Calculated properties

Compound  Symmetry  System  Theory  Remark  Result  measured
V3S4  P63/m  (0001) surface, 6.4 Å film  DFT (PBEsol)  -  density of electronic states g(E) within roughly 0.2 eV on either side of the Fermi level 0.764 states/eV per atom  -
SnSi2  Imma, orthorhombic  -  r2SCAN meta-GGA  -  formation energy per atom 0.15 eV atom⁻¹  -
VTaO5  Pmn2_1, orthorhombic  (100) facet, 7.5 Å film  r2SCAN meta-GGA  -  computed band-gap energy 2.33 eV  -
L12 Au3Ag  Pm-3m, cubic  -  DFT (PBEsol)  -  crystal density 17.21 g/cm3; average nearest-neighbor distance 2.878 Å; a-axis lattice constant 4.070 Å; average distance between Ag and its 12 nearest neighbours 2.878 Å; average distance between Au and its 12 nearest neighbours 2.878 Å  -
PdMnGe  P-62m, hexagonal  -  DFT (PBEsol)  -  density of electronic states g(E) within roughly 0.4 eV on either side of the Fermi level 0.403 states/eV per atom; spin polarization ratio near the Fermi energy -41.74 %; maximum atom-resolved spin moment 3.353 μ_B  -
ordered In0.5Ga0.5Sb  P3m1, trigonal  (11-20) facet, 6.7 Å film  DFT (PBE)  -  computed band-gap energy 0.49 eV  bulk In0.5Ga0.5Sb (alloy, F-43m): band gap = 0.34 eV
TiAl2GaO6  R3  -  SevenNet-l3i5 (machine-learned potential)  -  C44 84.34 GPa; maximum zone-centre vibrational frequency of the computational cell 666.1 cm⁻¹; mixing enthalpy with respect to R3 TiAl3O6 and R3 TiGa3O6 7.020 meV/atom  -
4H-PbI2  -  -  PET-OMAD-S (machine-learned potential)  doubtful: it includes the strain energy of another functional's geometry  formation energy per atom -0.77 eV atom⁻¹  PbI2 (CdI2 type, P-3m1): formation enthalpy = -41.85 kcal/mol (298 K)
Ge-I  -  -  r2SCAN meta-GGA  -  volume per atom 22.9 Å³ per atom  volume = 22.64 Å³/atom (298 K, diffraction)
Ga2In4PAs5  Cm, monoclinic  -  SevenNet-l3i5 (machine-learned potential)  -  isotropic shear modulus μ (Hill approximation) 26.03 GPa; isotropic Young's modulus in the Voigt–Reuss–Hill (VRH) scheme 67.09 GPa; VRH Poisson's ratio 0.289; Vickers hardness predicted by an empirical model 3.930 GPa; polycrystalline longitudinal elastic wave velocity vl 4.134 km/s; polycrystalline transverse sound velocity 2.252 km/s  -
TiSi  -  (010) film, about 8 Å thick  SCAN  -  density of electronic states g(E) within roughly 0.2 eV on either side of the Fermi level 0.745 states/eV per atom  -
Cd6S3Te2Se  P31m  P substituting for S, 1 in 9  DFT (PBE)  -  a-axis lattice constant 7.547 Å; c lattice constant 7.249 Å; ⟨dNN⟩ (dopant site, 4-fold coordination) 2.517 Å; ΔV_atom/V_atom -0.211 %  -
CaMg2Sb2  P-3m1  -  DFT (PBEsol)  -  computed band-gap energy 0.68 eV  -
NaCl-type BaTe  -  (110) facet, 12.5 Å film  HSE06 hybrid DFT  -  CBM depth below vacuum 2.37 eV  BaTe (cubic, Fm-3m): electron affinity = 1.43 eV (298 K)
YScInN3  I4mm  (110) surface, 4.7 Å film  DFT (PBE)  -  ionisation energy 3.58 eV  -
PbSb2O3S3  Cm  Sn substituting for Sb, 1 in 6  DFT (PBEsol)  -  total magnetic moment per cell 1 μ_B; maximum atom-resolved spin moment 0.261 μ_B  -
InAuTe2  R3m, rhombohedral  -  DFT (PBE)  -  formation energy per atom -0.23 eV atom⁻¹  -
HfNCl  -  Nb-on-Hf substitution (Nb_Hf) in a sheet, 1 in 8  DFT (PBEsol)  doubtful  total magnetic moment per cell 0.000 μ_B; maximum atom-resolved spin moment 0.000 μ_B  -
Pt5SSe5Te4  Cm, monoclinic  -  r2SCAN+rVV10  -  density of electronic states g(E) within roughly 0.4 eV on either side of the Fermi level 0.253 states/eV per atom  -
A-type Y2O3  P-3m1, trigonal  under +1% of biaxial strain in the (0001) plane  DFT (PBE)  -  a-axis lattice constant 3.705 Å; c lattice constant 5.837 Å  -
GaAlO3  P-1, triclinic  Pb-on-Al substitution (Pb_Al), 1 in 6  DFT (PBE)  -  maximum atom-resolved spin moment 0.416 μ_B  -
ordered GeTe0.75Se0.25  R3m, rhombohedral  -  r2SCAN meta-GGA  -  bulk modulus B 33 GPa  -
InLiO  P4/mmm  (110) surface, 10.4 Å film  DFT (PBEsol)  doubtful: it includes the strain energy of another functional's geometry  E_surf 0.46 J/m²  -
Sc3Zr3FeTe2  Amm2  -  DFT (PBE)  -  density of electronic states g(E) within roughly 0.4 eV on either side of the Fermi level 1.023 states/eV per atom  -
ZnGeCSe  R3m, rhombohedral  -  PET-OMAD-S (machine-learned potential)  -  minimum optical phonon frequency ω_min at the Γ point (imaginary modes negative) 72.30 cm⁻¹  -
Al6P4AsSb  Cm, monoclinic  neutral antisite P on the Al sublattice (P_Al) (site 2 of 6), 36-atom cell, from the pure elements  DFT (PBE)  doubtful: it includes the strain energy of another functional's geometry  formation enthalpy 2.80 eV  -
TaWS4  Cm  sheet, 1 layer  DFT-LDA  -  work function Φ 5.96 eV  -
NbTiS4  Cmmm, orthorhombic  -  RPBE  -  DOS at the Fermi level 0.512 states/eV per atom  -
Ni2CoSi6  P-3m1, trigonal  (11-20) facet, 5.7 Å film  DFT (PBE)  doubtful  density of electronic states g(E) within roughly 0.2 eV on either side of the Fermi level 0.485 states/eV per atom  -
MoTaV2C4  C2/m, monoclinic  (010) facet, 6.0 Å film  vdW-DF-cx  -  density of electronic states g(E) within roughly 0.2 eV on either side of the Fermi level 0.677 states/eV per atom  -
hexagonal MoP  -  (11-20) facet, 8.0 Å film  CHGNet 0.3.0 (machine-learned potential)  -  E_surf 1.16 J/m²  -
NiCoFe2  P4/mmm, tetragonal  -  MACE-MPA-0 (machine-learned potential)  -  C44 111.0 GPa  -